CuAu-type In0.5Ga0.5As
functional: DFT-HSE06
computed smallest direct gap: 0.665 eV
expt.: In0.5Ga0.5As (alloy, F-43m): band gap 0.72 eV (polycrystal, 300 K, direct, n = 5e16 to 2.5e18 cm-3, photoconductivity)

Ge2NiPtTi2 (No. 115)
functional: DFT-r2SCAN
energy of formation: -0.85 eV per atom

CsRbK2BeAs2 (R3m)
functional: TPSS
remark: doubtful: it includes the strain energy of another functional's geometry
energy of formation: -0.42 eV per atom

AlB3NSb3 (No. 160)
functional: TM
volume: 16.6 Å³ per atom

Nb2ReS8Zr (No. 156), -1.6% isotropic strain within the (0001) plane
functional: v2-sregTM
density of states within about 0.4 eV of the Fermi level: 0.595 states/eV per atom
largest spin moment on one atom: 0.317 μB

Al3CuNbW (No. 160)
functional: DFT-PBEsol
energy of formation: -0.26 eV per atom

Sr2AuNi2 (Immm)
functional: DFT-r2SCAN
energy of formation: -0.22 eV per atom

β-strontium cyanamide (No. 166)
functional: DFT (LDA)
volume: 16.4 Å³ per atom
expt.: volume 17.12 Å³/atom (293 K, diffraction)

AlC4NbTi6 (No. 187)
functional: DFT-PBEsol
volume: 12.5 Å³ per atom

PbSn2ZnSe3S (Cm)
functional: DFT-PBEsol
volume: 26.3 Å³ per atom

cobalt(II) selenide (No. 194)
functional: DFT-r2SCAN
elastic constant C13: 108.3 GPa
elastic constant C33: 189.5 GPa
elastic constant C44: 40.98 GPa
Poisson's ratio (Hill average): 0.344
longitudinal speed of sound in a polycrystal: 5.088 km/s
transverse speed of sound in a polycrystal: 2.482 km/s

Hf2RuCu (Fm-3m)
functional: SevenNet-l3i5 (machine-learned potential)
remark: without LO-TO splitting
top optical phonon: 104 cm⁻¹